{"compound": "Na2Sb2O3Se", "space_group": "Imm2", "method": "mBJ", "theoretical Eg^dir [eV]": 1.689}
{"compound": "LiBiO3", "space_group": "R-3", "method": "DFT-r2SCAN", "electron effective mass m* [m_e]": 0.39}
{"compound": "Rb2RuF6", "space_group": "P-3m1", "method": "DFT-PBE", "D_calc [g/cm³]": 4.038, "average nearest-neighbour interatomic distance [Å]": 2.194, "a-axis lattice constant [Å]": 6.063, "unit-cell edge length c [Å]": 4.986, "⟨d⟩ from the Ru site to its 6 NNs [Å]": 1.947}
{"compound": "Hf2GeO6", "space_group": "P-3m1", "method": "DFT-PBE", "D_calc [g/cm³]": 9.299, "average nearest-neighbour interatomic distance [Å]": 2.126, "a-axis lattice constant [Å]": 3.536, "unit-cell edge length c [Å]": 8.667, "⟨d⟩ from the Ge site to its 8 NNs [Å]": 2.117}
{"compound": "TaW2Mo2C5", "space_group": "P-6m2", "system": "P-6m2 ordered phase, 7% dissimilar pairs", "method": "revPBE", "average DOS within approximately ±0.4 eV of the Fermi level [states/eV per atom]": 0.298}
{"compound": "Al2SnO5", "space_group": "Cmcm", "method": "PBE+D3(BJ)", "theoretical Eg^dir [eV]": 3.427}
{"compound": "HfRh3", "space_group": "Pm-3m", "system": "biaxially strained by -2.4% in the (001) plane", "method": "DFT-r2SCAN", "average DOS within approximately ±0.2 eV of the Fermi level [states/eV per atom]": 0.823, "mean Fermi speed [10⁵ m/s]": 4.612, "E(ε) − E(0) [meV/atom]": 20.83, "half-trace of the in-plane stress tensor (compression negative) [GPa]": -9.567}
{"compound": "NbPbSi2Ge4", "space_group": "Pm", "method": "SevenNet-l3i5 (machine-learned potential)", "bulk modulus K [GPa]": 59}
{"compound": "Pb2SnTiO6", "space_group": "P4/mmm", "method": "PBE0", "theoretical VBM–CBM gap [eV]": 3.75}
{"compound": "HfZrO4", "space_group": "I41/a", "method": "DFT-r2SCAN", "theoretical Eg^dir [eV]": 4.904}
{"compound": "Sn2Si4C3Ge3", "space_group": "P3m1", "method": "DFT-PBEsol", "a-axis lattice constant [Å]": 3.638, "unit-cell edge length c [Å]": 18.27, "D_calc [g/cm³]": 4.788, "average nearest-neighbour interatomic distance [Å]": 2.137}
{"compound": "Sr3Ti2SnO9", "space_group": "P4/mmm", "system": "+1.5% biaxial strain in the (001) plane", "method": "DFT-PBE", "E(ε) − E(0) [meV/atom]": 5.365, "half-trace of the in-plane stress tensor (compression negative) [GPa]": 4.600}
{"compound": "HfMo2N3", "space_group": "P-3m1", "method": "TPSS", "remark": "doubtful: it includes the strain energy of another functional's geometry", "ΔEf [eV/atom]": -0.70}
{"compound": "Mn2PCl", "space_group": "P3m1", "method": "DFT-r2SCAN", "remark": "not the ground state", "average DOS within approximately ±0.2 eV of the Fermi level [states/eV per atom]": 0.411, "mean Fermi speed [10⁵ m/s]": 2.890, "spin polarization around the Fermi energy [%]": -53.13, "maximum local spin moment [μ_B]": 3.949}
{"compound": "Pb2SiGeN4", "space_group": "P3m1", "method": "r²SCAN+rVV10", "mean atomic volume [Å³ per atom]": 15.8}
{"compound": "W2MoN3", "space_group": "R32", "system": "R32 ordered phase, 67% dissimilar pairs", "method": "DFT-PBEsol", "average DOS within approximately ±0.4 eV of the Fermi level [states/eV per atom]": 0.526}
{"compound": "CoAl", "space_group": "R-3m", "method": "r²SCAN+rVV10", "average DOS within approximately ±0.2 eV of the Fermi level [states/eV per atom]": 0.615, "mean Fermi speed [10⁵ m/s]": 3.518, "spin polarization around the Fermi energy [%]": -48.94, "maximum local spin moment [μ_B]": 1.787}
{"compound": "ScTaPd2Si2", "space_group": "R3m", "method": "DFT-PBE", "D_calc [g/cm³]": 7.604, "average nearest-neighbour interatomic distance [Å]": 2.560, "a-axis lattice constant [Å]": 4.234, "unit-cell edge length c [Å]": 20.89, "d_avg (Si site to first-shell neighbours) [Å]": 2.773}
{"compound": "TiMoTe4", "space_group": "P-6m2", "system": "P = 6 GPa", "method": "optB88-vdW", "mean atomic volume [Å³ per atom]": 24.8}
{"compound": "Cu6InBi", "space_group": "Pmm2", "system": "biaxially strained by +1.2% in the (001) plane", "method": "DFT-PBE", "largest In–ligand distance in the first coordination shell [Å]": 2.936, "out-of-plane strain normal to (001) [%]": -1.633}
{"compound": "Rb2Sn2O3", "space_group": "R-3m", "system": "under biaxial strain of +1% in the (0001) plane, other dimensions fixed", "method": "HSE06@PBE", "theoretical Eg^dir [eV]": 1.934}
{"compound": "2H-AlN", "system": "biaxially strained by -1.6% in the (10-10) plane", "method": "CHGNet 0.3.0+D3(BJ) (machine-learned potential)", "E(ε) − E(0) [meV/atom]": 4.232, "half-trace of the in-plane stress tensor (compression negative) [GPa]": -4.159}
{"compound": "Co2ZrSi6", "space_group": "P-3m1", "system": "biaxially strained by +1% in the (11-20) plane", "method": "DFT-PBEsol", "mean atomic volume [Å³ per atom]": 14.6}
{"compound": "cubic perovskite LaAlO3", "method": "CHGNet 0.3.0+D3(BJ) (machine-learned potential)", "mean atomic volume [Å³ per atom]": 10.8, "lab value": "volume 11.08 Å³/atom (diffraction)"}